First-principles data

PET-OMat-S (machine-learned potential) gives the strontium nickel silicide SrNi<sub>2</sub>Si (Pmmn, orthorhombic) a cell volume per atom of 19 Å^3/atom. BEEF-vdW predicts that Ni5Ge (C2/m) has a cell volume per atom of 11 Å^3/atom. In experiments on SrAl2O4 (P21) at ambient pressure, the volume is 13.71 Å³/atom (diffraction). rigid-ion Morse (force field) gives the strontium aluminum oxide SrAl<sub>2</sub>O<sub>4</sub> (Pnma, orthorhombic) (at 10 GPa) a cell volume per atom of 10 Å^3/atom. SCAN predicts that AsGa<sub>2</sub>N (R3m, rhombohedral) (at 6 GPa) has a cell volume per atom of 16 Å^3/atom. r²SCAN+D3(BJ) predicts that CCl<sub>2</sub>Lu<sub>2</sub> (R-3m, rhombohedral) (at 1.5 GPa) has a cell volume per atom of 19 Å^3/atom. PET-OMat-S (machine-learned potential) gives AlGa3Sb4 (P-43m) a cell volume per atom of 30 Å^3/atom. TM gives TiNbAl (P63/mmc) a cell volume per atom of 17 Å^3/atom. PET-MAD-S 1.6 (machine-learned potential) predicts that Al<sub>5</sub>Sn intermetallic (Cmmm, orthorhombic) has a cell volume per atom of 18 Å^3/atom. PBEsol predicts that Ti3Mo3IrCu (R3) has a cell volume per atom of 15 Å^3/atom. HSE06 gives As<sub>3</sub>Ba<sub>4</sub>PZn<sub>2</sub> (Cm, monoclinic) a cell volume per atom of 30 Å^3/atom. SCAN+rVV10 gives the calcium yttrium aluminum oxide CaY<sub>2</sub>AlO (P4/mmm, tetragonal) a cell volume per atom of 21 Å^3/atom. In the lab, NiZr2 (I4/mcm) shows a volume of 18.47 Å³/atom (diffraction). HSE06 gives CuAl2-type NiZr<sub>2</sub> a cell volume per atom of 18 Å^3/atom. PBEsol gives Ba<sub>5</sub>O<sub>2</sub>Se<sub>4</sub>Sr (C2/m, monoclinic) a cell volume per atom of 29 Å^3/atom. HSE12 gives Pd<sub>2</sub>CuSn<sub>4</sub> intermetallic (R-3m, rhombohedral) (-0.8% biaxial strain in the (10-10) plane) a cell volume per atom of 21 Å^3/atom. r²SCAN+D3(BJ) predicts that the hafnium tin sulfide HfSn<sub>2</sub>S<sub>6</sub> (P-3m1, trigonal) has a cell volume per atom of 23 Å^3/atom. r²SCAN-L gives BaMn<sub>2</sub>Sn<sub>2</sub> intermetallic (I4/mmm, tetragonal) a cell volume per atom of 26 Å^3/atom. r2SCAN predicts that InAl4P5 (Imm2) has a cell volume per atom of 21 Å^3/atom. When AsGa (F-43m) is measured, the volume is 22.59 Å³/atom (diffraction). HISS predicts that 2H-AsGa has a cell volume per atom of 22 Å^3/atom. PBEsol predicts that AlGaSSe<sub>2</sub> (Cc, monoclinic) (-4.5% biaxial strain in the (001) plane) has a cell volume per atom of 22 Å^3/atom. PBEsol predicts that PbSn4SeTe4 (I4mm) (+3% biaxial strain in the (100) plane) has a cell volume per atom of 32 Å^3/atom. PET-OMat-S (machine-learned potential) predicts that Be2ZnHgS4 (P-42m) has a cell volume per atom of 19 Å^3/atom. HSE06 gives the magnesium lanthanum nickel phosphide MgLaNi<sub>2</sub>P<sub>2</sub> (P-3m1, trigonal) a cell volume per atom of 16 Å^3/atom. rVV10 predicts that HfS3 (P21/m) (+4.5% uniaxial strain along [010]) has a cell volume per atom of 21 Å^3/atom. As measured, unstrained HgSe (F-43m) has a volume of 28.15 Å³/atom (diffraction). PBEsol gives zinc blende HgSe (-2% biaxial strain in the (110) plane) a cell volume per atom of 28 Å^3/atom.